Calculated properties

tetragonal CsTlClBr in P4mm, No. 99 | DFT-HSE06 | calculated bandgap 3.66 eV
monoclinic Ga5As4Sb in Cm, No. 8, uniaxial [010] strain of +4.5% | PET-OMat-S (machine-learned potential) | volume 25.6 Å3/atom
SnSi4Ge5 in I-4m2 | DFT-PBE | orientationally averaged effective hole mass (harmonic average) 0.100 m0
Janus SnSSe in P3m1, +0.75% biaxial strain in the (0001) plane | PBE+D3(BJ) | volume 24.2 Å3/atom
MgTaNbO6 in P-421m, +1.5% biaxial strain in the (100) plane | DFT-PBEsol | orientationally averaged effective hole mass (harmonic average) 2.038 m0 | elastic strain energy 4.445 meV per atom | ⟨σ∥⟩ (tension positive) 4.151 GPa
NiAs2O6 in P-31m | PET-OMat-S (machine-learned potential) | isotropic shear modulus μ (Hill approximation) 77.13 GPa | Hill Young's modulus EH 196.4 GPa | stiffness matrix element C11 341.9 GPa | stiffness matrix element C12 139.2 GPa | stiffness matrix element C13 59.61 GPa | stiffness matrix element C33 187.0 GPa
tetragonal YNbO4 in P-4m2, No. 115 | DFT-PBE | orientationally averaged effective hole mass (harmonic average) 1.461 m0
trigonal RuCo2Ni in P3m1, No. 156 | MACE-MPA-0 (machine-learned potential) | volume 11.8 Å3/atom
cubic SrTiO3 in Pm-3m, on the lattice of BaTiO3 | DFT-PBE | min. optical phonon freq. at Γ (imag. as negative) -266.2 cm⁻¹
Li2InPb in Fm-3m, +2% biaxial strain in the (001) plane | DFT-PBEsol (remark: doubtful: the k-mesh, or the interpolation on it, may be too coarse) | average DOS within approximately ±0.2 eV of the Fermi level 0.356 states/eV per atom | Fermi-surface average of vF 10.81 10⁵ m/s
cubic Na2PdI6 in Fm-3m, No. 225 | WC | min. optical phonon freq. at Γ (imag. as negative) -49.56 cm⁻¹
rhombohedral GaBP2 in R3m, No. 160 | PET-OMat-S (machine-learned potential) | isotropic shear modulus μ (Hill approximation) 72.04 GPa | Hill Young's modulus EH 175.6 GPa | stiffness matrix element C11 189.5 GPa | stiffness matrix element C12 46.57 GPa | stiffness matrix element C13 53.28 GPa | stiffness matrix element C33 262.7 GPa
cubic Pb2SSe in Fd-3m, No. 227 | DFT-PBE | orientationally averaged effective hole mass (harmonic average) 0.140 m0 | energy difference ΔE with respect to the Pmm2 ordered configuration -7.416 meV per atom
monoclinic Cd2Mn3O8 in C2/m, No. 12 | DFT-r2SCAN | largest on-site spin moment 2.960 μB
cubic Li in Im-3m, No. 229, relaxed from I-43d | DFT-PBEsol | volume 20.3 Å3/atom; vs lab value: volume = 21.05 Å³/atom (20 K, diffraction)
orthorhombic LiCu2F5 in Cmcm, No. 63, uniaxial [001] strain of +2.4% | DFT-PBEsol | volume 12.1 Å3/atom
orthorhombic Mo2S3Te in Imm2, No. 44 | PBE+D3(BJ) | calculated minimum vertical band gap 0.668 eV
B2 CsBr | PBE+D3(BJ) | volume 39.8 Å3/atom
hexagonal Ta4NbP5 in P-6m2, No. 187 | DFT-r2SCAN | stiffness matrix element C44 200.1 GPa | ν_VRH 0.244 | longitudinal sound velocity vl (polycrystalline) 6.083 km s⁻¹ | aggregate shear-wave velocity VS 3.541 km s⁻¹ | Debye temperature from elastic constants 465.8 K
monoclinic ZrHf3Si4 in Pm, No. 6 | DFT-PBE | average Hf-site bond length (7 nearest neighbors) 2.765 Å
rhombohedral Fe2S3 in R-3c, No. 167, uniaxial [0001] strain of +1.5% | DFT-PBE (remark: doubtful) | average DOS within approximately ±0.2 eV of the Fermi level 0.563 states/eV per atom
hexagonal Ga2TeSe in P-6m2, No. 187, uniaxial [11-20] strain of -1.6% | PBE+D3(BJ) | cell length c 16.34 Å | mass per unit volume 5.313 g/cm³ | mean nearest-neighbour (NN) spacing 2.511 Å | shortest Ga nearest-neighbour distance 2.437 Å | maximum distance from Ga to its first-shell neighbors 2.639 Å | strain averaged over the two transverse directions 0.355 %
rhombohedral AgCuI2 in R-3m, No. 166 | PET-OMat-S (machine-learned potential) | formation energy from the elements -0.14 eV/atom
monoclinic SnPtS4 in P2/m, No. 10, (001) in-plane biaxial strain of -1% | GW (G0W0@PBE) | calculated minimum vertical band gap 1.772 eV
WSSe in P-6m2, -1% biaxial strain in the (0001) plane | PBE+D3(BJ) | lattice parameter a 3.180 Å | cell length c 12.50 Å | mass per unit volume 8.946 g/cm³ | mean nearest-neighbour (NN) spacing 2.466 Å | shortest Se nearest-neighbour distance 2.518 Å | maximum distance from Se to its first-shell neighbors 2.518 Å
cubic Al4Sb3P in P-43m, No. 215, uniaxial [111] strain of +3% | WC | orientationally averaged effective hole mass (harmonic average) 0.182 m0 | elastic strain energy 7.599 meV per atom | longitudinal stress in uniaxial tension (+) or compression (−) 2.990 GPa
tetragonal MgZnO2 in P-4m2, No. 115, (001) in-plane biaxial strain of -0.75% | PET-OMat-S (machine-learned potential) | volume 12.3 Å3/atom
cubic AlN in F-43m, No. 216 | AM05 | K0 201 GPa; vs lab value: AlN (P63mc): bulk modulus = 200 GPa
tetragonal LaMn2Si2 in I4/mmm, No. 139, (001) in-plane biaxial strain of +3% | DFT-PBEsol | relative change in the (001) interplanar spacing -3.093 %
tetragonal SnO2 in I4/m, No. 87, +1.6% axial strain along [001] at fixed cross-section | vdW-DF-cx | calculated bandgap 1.36 eV; vs lab value: SnO2 (phase not stated): band gap = 3.5 eV (approximate value, undoped n-type)
orthorhombic LaYAl2O6 in Imm2, No. 44, +1.5% equibiaxial strain in (001), other strain components zero | DFT-PBE | elastic strain energy 5.757 meV per atom | ⟨σ∥⟩ (tension positive) 5.874 GPa
trigonal HfSnS4 in P-3m1, No. 164, (0001) in-plane biaxial strain of -0.8% | PBE+D3(BJ) (remark: without LO-TO splitting) | ω_max(Γ) 361 cm⁻¹